Calculated properties

tetragonal Ta2Au3 (I4/mmm) by PET-MAD-S 1.6 (machine-learned potential) (remark: without LO-TO splitting) → highest phonon wavenumber at q = 0 (without LO–TO splitting) 159 cm⁻¹
tetragonal Co2NiGe (P4/mmm) by MACE-MPA-0 (machine-learned potential) (remark: doubtful: it relaxed to a cell whose proportions differ from the given one's by over 8%; without LO-TO splitting) → highest phonon wavenumber at q = 0 (without LO–TO splitting) 243 cm⁻¹
triclinic HfS2I2 (P-1) by PET-MAD-S 1.6+D3(BJ) (machine-learned potential) (remark: without LO-TO splitting) → highest phonon wavenumber at q = 0 (without LO–TO splitting) 533 cm⁻¹
cubic ordered Ti0.5Zr0.5Al2 (F-43m) by PET-OMAD-S (machine-learned potential) (remark: without LO-TO splitting) → highest phonon wavenumber at q = 0 (without LO–TO splitting) 515 cm⁻¹
tetragonal MgSc2Pb2 (P4/mbm) by SevenNet-l3i5 (machine-learned potential) (remark: without LO-TO splitting) → highest phonon wavenumber at q = 0 (without LO–TO splitting) 218 cm⁻¹
tetragonal Np2Rh2Sn (P4/mbm) by PET-OMat-S (machine-learned potential) (remark: without LO-TO splitting) → highest phonon wavenumber at q = 0 (without LO–TO splitting) 145 cm⁻¹
tetragonal Sc3HfCd4 (P4/mmm) by DFT-HSE06 (remark: without LO-TO splitting) → highest phonon wavenumber at q = 0 (without LO–TO splitting) 199 cm⁻¹
orthorhombic BaAg2ZnSi (Imm2) by DFT-PBEsol (remark: without LO-TO splitting) → highest phonon wavenumber at q = 0 (without LO–TO splitting) 215 cm⁻¹
tetragonal BaSrPb (P4/nmm) by DFT-PBEsol (remark: without LO-TO splitting) → highest phonon wavenumber at q = 0 (without LO–TO splitting) 131 cm⁻¹
LiAgSO4 (I-4) by vdW-DF (remark: without LO-TO splitting) → highest phonon wavenumber at q = 0 (without LO–TO splitting) 969 cm⁻¹
UCd2O5 (C2/c), +3% biaxial strain in the (001) plane, other dimensions held by DFT-PBEsol (remark: without LO-TO splitting) → highest phonon wavenumber at q = 0 (without LO–TO splitting) 665 cm⁻¹
Cd3Zn3SeTe5 (P3m1) by PET-MAD-S 1.6 (machine-learned potential) (remark: without LO-TO splitting) → highest phonon wavenumber at q = 0 (without LO–TO splitting) 216 cm⁻¹
hexagonal plutonium disilicide (PuSi2) (P6/mmm) by DFT (LDA) (remark: not the ground state; without LO-TO splitting) → highest phonon wavenumber at q = 0 (without LO–TO splitting) 458 cm⁻¹
cubic WAu (Pm-3m) by SevenNet-l3i5 (machine-learned potential) (remark: without LO-TO splitting) → highest phonon wavenumber at q = 0 (without LO–TO splitting) 133 cm⁻¹
tetragonal Ca5PdAu4 (P4/mmm) by PET-OMAD-S (machine-learned potential) (remark: without LO-TO splitting) → highest phonon wavenumber at q = 0 (without LO–TO splitting) 223 cm⁻¹
tetragonal Na2GeMoN4 (I-4) by PET-OMat-S (machine-learned potential) (remark: without LO-TO splitting) → highest phonon wavenumber at q = 0 (without LO–TO splitting) 931 cm⁻¹
tetragonal HfAlGa2 (P4/mmm) by DFT-r2SCAN (remark: without LO-TO splitting) → highest phonon wavenumber at q = 0 (without LO–TO splitting) 282 cm⁻¹
rhombohedral HgBeS2 (R3m) by DFT-r2SCAN (remark: without LO-TO splitting) → highest phonon wavenumber at q = 0 (without LO–TO splitting) 589 cm⁻¹
Au2HgSnS2Te2 (Fmm2) by MACE-MPA-0 (machine-learned potential) (remark: without LO-TO splitting) → highest phonon wavenumber at q = 0 (without LO–TO splitting) 270 cm⁻¹
trigonal MgZn2SeTe2 (P3m1) by DFT-PBEsol (remark: without LO-TO splitting) → highest phonon wavenumber at q = 0 (without LO–TO splitting) 310 cm⁻¹
rhombohedral HgZn2S2Se (R3m) by Stillinger-Weber (force field) (remark: without LO-TO splitting) → highest phonon wavenumber at q = 0 (without LO–TO splitting) 451 cm⁻¹
orthorhombic CaMn2NP (Cmcm) by MACE-MPA-0 (machine-learned potential) (remark: without LO-TO splitting) → highest phonon wavenumber at q = 0 (without LO–TO splitting) 563 cm⁻¹
triclinic LaPtO4 (P-1) by PET-OMat-S (machine-learned potential) (remark: without LO-TO splitting) → highest phonon wavenumber at q = 0 (without LO–TO splitting) 756 cm⁻¹
tetragonal Sc4TaNbCo6 (I4/mmm) by SevenNet-0 (machine-learned potential) (remark: without LO-TO splitting) → highest phonon wavenumber at q = 0 (without LO–TO splitting) 215 cm⁻¹
monoclinic C6H6IAs (P2_1/m) by PET-MAD-S 1.6+D3(BJ) (machine-learned potential) (remark: without LO-TO splitting) → highest phonon wavenumber at q = 0 (without LO–TO splitting) 3161 cm⁻¹
YAgMo2O8 (P-3m1) by PET-MAD-S 1.6+D3(BJ) (machine-learned potential) (remark: without LO-TO splitting) → highest phonon wavenumber at q = 0 (without LO–TO splitting) 953 cm⁻¹
NbMoO5 (Pmma) by DFT-PBEsol (remark: without LO-TO splitting) → highest phonon wavenumber at q = 0 (without LO–TO splitting) 777 cm⁻¹
monoclinic Y2TiMoCSi2 (Cm) by PET-OMat-S (machine-learned potential) (remark: without LO-TO splitting) → highest phonon wavenumber at q = 0 (without LO–TO splitting) 668 cm⁻¹
rhombohedral Ag2Cu3 (R-3m) by DFT-HSE06 (remark: without LO-TO splitting) → highest phonon wavenumber at q = 0 (without LO–TO splitting) 221 cm⁻¹
Lu4AuCu2Ga (R-3m) by MACE-MPA-0 (machine-learned potential) (remark: without LO-TO splitting) → highest phonon wavenumber at q = 0 (without LO–TO splitting) 125 cm⁻¹
orthorhombic Cs4Au2PSb (Amm2) by PET-OMat-S+D3(BJ) (machine-learned potential) (remark: without LO-TO splitting) → highest phonon wavenumber at q = 0 (without LO–TO splitting) 299 cm⁻¹
CO2 (Pnma) by DFT (LDA) (remark: without LO-TO splitting) → highest phonon wavenumber at q = 0 (without LO–TO splitting) 2428 cm⁻¹; vs observed: CO2 (alpha-CO2 (cubic), Pa-3): highest zone-centre phonon 2344 cm⁻¹ (film, 65 K, infrared transmission spectroscopy)